First-principles data

SnPbCSi (space group Pm), 2 + 2 superlattice / r²SCAN+D3(BJ) / electronic DOS in a window of about ±0.4 eV centered on the Fermi energy: 0.159 states/eV per atom
anatase HfO2 / GW (G₀W₀@PBE) / computed band gap: 6.28 eV; vs expt.: HfO2 (phase not stated): band gap = 5.8 eV (approximate)
NbRu2Ti (space group P4/mmm) / PBEsol / ΔH_f: -0.48 eV/atom
GeSe2, freestanding sheet / PBE+D3(BJ) / E_vac − E_F: 5.54 eV
SiSSe, sheet, two layers, parallel, Se over S / PBE+D3(BJ) / a-axis lattice constant: 3.370 Å / avg. NN distance r_NN: 2.372 Å / out-of-plane distance between the outermost atoms: 9.262 Å / center-to-center interlayer distance: 6.499 Å
KTlPb2I6 (space group C2/m), 2 + 2 superlattice / MS2 (remark: doubtful: it includes the strain energy of another functional's geometry) / ΔH_f: -0.92 eV/atom
Nb2Re4TaTi (space group P2_1/m), 2 + 2 superlattice / PBE / ΔH_f: -0.23 eV/atom
SbSn (space group P6/mmm), 4 + 4 superlattice / SevenNet-0 (machine-learned potential) / average volume per atom: 28.9 Å³ per atom; vs expt.: SbSn (Fm-3m): volume = 28.79 Å³/atom (diffraction)
Ge2Ni2PdRuSi2 (space group Pm), 1 + 1 superlattice / PBE / bulk modulus B: 156 GPa
PdNiTe2Se2 (space group P2), 2 + 2 superlattice / PBEsol / average volume per atom: 20.8 Å³ per atom
ZnMnSeS (space group P3m1), 2 + 2 superlattice / PET-OMat-S (machine-learned potential) / average volume per atom: 23.0 Å³ per atom
AsGaInP (space group P-4m2), 4 + 4 superlattice / PBE / volumetric mass density: 4.820 g/cm^3 / avg. NN distance r_NN: 2.512 Å / a-axis lattice constant: 4.128 Å / c lattice constant: 23.49 Å / average bond length from Ga to its 4 closest atoms: 2.471 Å / average bond length from In to its 4 closest atoms: 2.599 Å